Computed values

compound & symmetry & system & method & remark & highest-frequency Γ mode without LO–TO splitting [1/cm] & measured \\
\hline
HfSiC2 & P63mc & - & PBEsol & without LO-TO splitting & 814 & - \\
PtCo5Pd2 & P3m1 & - & MACE-MPA-0 (machine-learned potential) & without LO-TO splitting & 250 & - \\
ZrMoN2 & P-6m2 & -0.5% biaxial strain in the (0001) plane & vdW-DF-cx & without LO-TO splitting & 639 & - \\
zinc-blende ZnO & - & - & PBEsol & without LO-TO splitting & 384 & ZnO (P63mc): highest zone-centre phonon 552 cm⁻¹ (the silent B1 mode, at 10 K, by inelastic neutron scattering, on a single crystal) \\
Li6CSe & R-3m & - & AM05 & without LO-TO splitting & 564 & - \\
SnSSe & P63mc & (0001) plane strained biaxially by +1.6% & PBE+D3(BJ) & without LO-TO splitting & 305 & - \\
Al3As2Sb & Imm2 & uniaxial [100] strain of +1.6% & LDA & without LO-TO splitting & 357 & - \\
ZnPb4SSe4 & I4mm & - & PET-MAD-S 1.6 (machine-learned potential) & without LO-TO splitting & 232 & - \\
CdI2-type MgI2 & P-3m1 & (0001) plane strained biaxially by +2.4% & PBE+D3(BJ) & without LO-TO splitting & 251 & - \\
Al4ISe2S & Cm & - & PET-MAD-S 1.6 (machine-learned potential) & without LO-TO splitting & 518 & - \\
MgIn & P4/mmm & +2% biaxial strain in the (110) plane, other dimensions held & PBE & without LO-TO splitting & 174 & - \\
LiAuGa2 & Fm-3m & - & SevenNet-0 (machine-learned potential) & without LO-TO splitting & 244 & - \\
alpha-SnO & P4/nmm & -1.5% biaxial strain in the (001) plane & PBE+D3(BJ) & without LO-TO splitting & 478 & - \\
rutile SnO2 & P42/mnm & under biaxial strain of +3% in the (001) plane, other dimensions fixed & PBE+D3 & without LO-TO splitting & 639 & unstrained SnO2 (rutile, P42/mnm): highest zone-centre phonon 779.2 cm⁻¹ (powder, Raman) \\
ordered Cd0.5Hg0.5Te & P3m1 & - & Stillinger-Weber (force field) & without LO-TO splitting & 198 & - \\
ZrPtSe4 & P2/m & - & rVV10 & without LO-TO splitting & 223 & - \\
SnSe & - & sheet, +1.2% biaxial strain in its plane & SevenNet-0 (machine-learned potential) & without LO-TO splitting & 153 & - \\
KCdCO3F & P-6m2 & - & r2SCAN & without LO-TO splitting & 1470 & highest zone-centre phonon 1432 cm⁻¹ (powder, FTIR absorption in KBr) \\
ordered W0.5Mo0.5Te2 & Pmmn & uniaxial [001] strain of +1.5% & rVV10 & without LO-TO splitting & 264 & - \\
SrTi2ZrO6 & P4/mmm & - & SevenNet-l3i5 (machine-learned potential) & without LO-TO splitting & 780 & - \\
KCNTe & Pbcm & - & vdW-DF & without LO-TO splitting & 1949 & - \\
ordered Sc0.5Ga0.5N & P4/mmm & - & PBEsol & without LO-TO splitting & 553 & - \\
ordered Ge0.75Si0.25 & P-6m2 & - & Tersoff (force field) & without LO-TO splitting & 498 & - \\
Sb2Sr2CaCu2O8 & I4/mmm & - & PBE+D3(BJ) & without LO-TO splitting & 720 & - \\
cubic BaF2 & - & - & MACE-MPA-0 (machine-learned potential) & without LO-TO splitting & 242 & highest zone-centre phonon 240.9 cm⁻¹ (fluorite, single crystal, 300 K, Raman spectroscopy) \\
MoCo8Ni & P3m1 & - & EAM (force field) & without LO-TO splitting & 314 & - \\
In3AlP4 & P-43m & +2.4% biaxial strain in the (001) plane & r2SCAN+D3(BJ)-ATM & without LO-TO splitting & 389 & - \\
PbZrO3 & P4mm & (001) plane strained biaxially by +1% & PET-MAD-S 1.6 (machine-learned potential) & without LO-TO splitting & 549 & - \\
YScInN3 & P3m1 & - & PET-OMat-S (machine-learned potential) & without LO-TO splitting & 574 & - \\
t-HfO2 & - & (110) plane strained biaxially by +1.5% & PBE & without LO-TO splitting & 648 & unstrained HfO2 (P21/c): highest zone-centre phonon 773 cm⁻¹ (Raman scattering) \\
TiSe2 & - & ultrathin sheet & vdW-DF-cx & without LO-TO splitting & 293 & - \\
ordered Rb0.5K0.5Au & Fm-3m & under 2 GPa & PBEsol & without LO-TO splitting & 125 & - \\